Computed values

1. CuMnTe2 in R-3m: PBE DOS within ~0.2 eV of E_F 0.320 states/eV per atom, average electron speed at the Fermi level 7.162 10⁵ m/s, near-E_F spin polarization 61.81 %, largest single-site spin moment (m_max) 3.903 Bohr magnetons
2. zincblende gallium bismuthide in F-43m: PET-OMAD-S (machine-learned potential) (remark: without LO-TO splitting) highest phonon wavenumber at q = 0 (without LO–TO splitting) 173 1/cm
3. germanium diselenide (GeSe2) in I-42d: PBEsol (remark: doubtful: it relaxed to a cell whose proportions differ from the given one's by over 8%) calculated minimum direct energy gap 1.361 eV; vs measured: GeSe2 (P21/c): band gap 2.5 eV (crystalline)
4. InB5N5Sb in P3m1: optB88-vdW DOS within ~0.4 eV of E_F 0.189 states/eV per atom
5. antiperovskite tetramanganese nitride in Pm-3m: PBEsol (remark: doubtful: it includes the strain energy of another functional's geometry) formation energy -0.2 eV/atom; vs measured: formation enthalpy -0.26 eV/atom (298 K)
6. GaAlN2 in P3m1, +3% uniaxial strain along [0001], other dimensions held: PBEsol lowest zone-center optical phonon frequency (negative if imaginary) 180.3 1/cm, relative permittivity ε_r (electronic contribution, averaged over directions) 5.258, long-wavelength refractive index n_∞ averaged over polarisation directions 2.293, birefringence n_∥ − n_⊥ relative to the optic axis 0.065; vs measured: Al0.5Ga0.5N (alloy, P63mc): electronic permittivity 4.4 (film, in the basal plane, infrared ellipsometry)
7. ScInO3 in Cm: PBE atomic volume 13 Å3/atom
8. 1T-titanium ditelluride: optB88-vdW formation energy -0.8 eV/atom; vs measured: formation enthalpy -50.9 kcal/mol
9. RuFe3C4 in R3: TPSS (remark: doubtful: it includes the strain energy of another functional's geometry) formation energy 0.6 eV/atom
10. Cu3Au-type MnZn3, with the lattice vectors of VZn3: SevenNet-l3i5 (machine-learned potential) isotropic aggregate V_P 4.187 km s⁻¹, polycrystalline shear wave velocity 1.811 km s⁻¹, Θ_D (elastic) 252.3 K
11. Li2Cu2NCl in Immm: r2SCAN calculated band gap E_g 2.0 eV
12. PdAuSn8 in C222, (001)-plane biaxial strain: +2%: PBE ⟨σ_∥⟩ (tension positive) 1.223 GPa
13. BaSmMn4O7 in P1: PBE+U formation energy -2.5 eV/atom
14. TiPtSTe3, 2D sheet, +0.75% in-plane biaxial strain: PBEsol (remark: doubtful) electron work function 4.4 eV
15. In4Ga2P3As3 in Cm, uniaxially strained by -1.5% along [001]: PBEsol a-axis lattice constant 18.16 Å, lattice parameter b 4.115 Å, lattice constant c 8.140 Å, crystal density 5.133 g/cc, mean NN distance 2.484 Å, shortest P nearest-neighbour distance 2.412 Å
16. gallium telluride (GaTe), 2D sheet: PBE (remark: without LO-TO splitting) highest phonon wavenumber at q = 0 (without LO–TO splitting) 270 1/cm